Within MACE-MPA-0 (machine-learned potential), antiperovskite PtMn3N (remark: not the ground state) is found to have a mean atomic volume of 11.9 Å^3/atom. Experimentally, it has a volume of 12.53 Å³/atom (diffraction).
LaY2NO2 (P-3m1) was studied in HSE, where its average DOS within approximately ±0.2 eV of the Fermi level equals 0.119 states/eV per atom.
Within GGA-PBEsol, PbZnLa (P63mc) is found to have a bulk modulus B_0 of 57 GPa.
Pt3Te2 (R32) was studied in DFT-LDA, where its mean atomic volume equals 20.5 Å^3/atom.
TaAlSr2O6 (I4/m) was studied in HSE (remark: without LO-TO splitting), where its ω_max(Γ) equals 879 cm⁻¹.
Within PET-OMAD-S (machine-learned potential), AlInPSb (Pmm2) (remark: without LO-TO splitting) is found to have an ω_max(Γ) of 384 cm⁻¹.
PbBi2S4 (R-3m) was studied in DFT-LDA, where its CBM effective mass equals 0.19 mₑ.
Within LDA (VWN), RuCuTi2 (Fm-3m) is found to have an average DOS within approximately ±0.2 eV of the Fermi level of 0.826 states/eV per atom and an average electron speed at the Fermi level of 3.079 10⁵ m/s.